DFT results

DD-PBE0 predicts that NaGa<sub>5</sub>S<sub>9</sub> (P1, No. 1) (middle pair) has a theoretical largest energy gap near the Fermi level of 2.854 eV and a theoretical electronic gap between occupied and empty levels of 2.854 eV.
GW (G0W0 from PBEsol) predicts that a neutral Y-on-In antisite defect (Y<sub>In</sub>) in InYAl<sub>2</sub>N<sub>4</sub> (P3m1, No. 156) (under +3% of biaxial strain in the (0001) plane (on the ordered crystal's own axes), 32-atom cell) has a theoretical largest energy gap near the Fermi level of 2.444 eV and a theoretical electronic gap between occupied and empty levels of 2.444 eV.
DFT (LDA) gives a neutral Ga-on-In antisite defect (Ga<sub>In</sub>) in InGaF<sub>6</sub> (P-31c, No. 163) (48-atom cell) a theoretical largest energy gap near the Fermi level of 4.092 eV and a theoretical electronic gap between occupied and empty levels of 4.092 eV.
DFT-HSE06 predicts that a neutral Al-site vacancy (V<sub>Al</sub>) in Ga<sub>2</sub>Al<sub>3</sub>BN<sub>6</sub> (R3, No. 146) (48-atom cell) has a theoretical largest energy gap near the Fermi level of 2.141 eV, a theoretical electronic gap between occupied and empty levels of 1.478 eV, a cell spin magnetic moment of 3 Bohr magnetons and a maximum spin magnetic moment on a single atom of 0.590 Bohr magnetons.
DFT-HSE06 gives H substituting for O in Rb3WO3F3 (R3) (1 in 9) a theoretical largest energy gap near the Fermi level of 3.638 eV, a theoretical electronic gap between occupied and empty levels of 2.519 eV and a cell spin magnetic moment of 1 Bohr magnetons.
DFT-HSE06 gives a Se atom occupying an O lattice site (Se<sub>O</sub>) (site 2 of 3) in huntite CaMg<sub>3</sub>C<sub>4</sub>O<sub>12</sub> (1 in 24) a theoretical largest energy gap near the Fermi level of 4.538 eV and a theoretical electronic gap between occupied and empty levels of 4.538 eV.
DFT-HSE06 predicts that a Cu atom occupying a Te lattice site (Cu<sub>Te</sub>) (site 4 of 5) in In<sub>7</sub>Te<sub>10</sub> (R32, No. 155) (1 in 20) has a theoretical largest energy gap near the Fermi level of 0.692 eV and a theoretical electronic gap between occupied and empty levels of 0.000 eV.
RS-DDH gives a Si atom occupying a Bi lattice site (Si<sub>Bi</sub>) in YBiO<sub>3</sub> (R3c, No. 161) (1 in 6) a theoretical largest energy gap near the Fermi level of 2.969 eV, a theoretical electronic gap between occupied and empty levels of 2.969 eV, a cell spin magnetic moment of 1 Bohr magnetons and a maximum spin magnetic moment on a single atom of 0.287 Bohr magnetons. In the lab, YBiO3 (defective fluorite-type cubic, Fm-3m) shows a smallest direct gap of 3.6 eV (film, spectroscopic ellipsometry and optical transmission).
PBE0 gives a neutral As-on-In antisite (site 4 of 7) in In7PAs4Sb2 (P1) (28-atom cell) a theoretical largest energy gap near the Fermi level of 0.647 eV and a theoretical electronic gap between occupied and empty levels of 0.647 eV.
DFT (LDA) predicts that an As atom occupying a Se lattice site (As<sub>Se</sub>) (site 1 of 4) in Sb<sub>3</sub>GaSe<sub>6</sub> (Cmc2<sub>1</sub>, No. 36) (1 in 24) has a theoretical largest energy gap near the Fermi level of 0.498 eV and a theoretical electronic gap between occupied and empty levels of 0.000 eV.
HISS gives K<sub>4</sub>H<sub>3</sub>Cl (Cmmm, No. 65) a theoretical largest energy gap near the Fermi level of 5.153 eV and a theoretical electronic gap between occupied and empty levels of 5.153 eV.
DFT-HSE06 predicts that a neutral Ca-site vacancy (V<sub>Ca</sub>) in Sr<sub>2</sub>CaSbBr<sub>3</sub> (P4/mmm, No. 123) (28-atom cell) (remark: doubtful: the moment doesn't fit the electron count, so bands are partly filled on this k-mesh) has a theoretical largest energy gap near the Fermi level of 2.012 eV, a theoretical electronic gap between occupied and empty levels of 0.000 eV, a cell spin magnetic moment of 1.5 Bohr magnetons and a maximum spin magnetic moment on a single atom of 0.337 Bohr magnetons.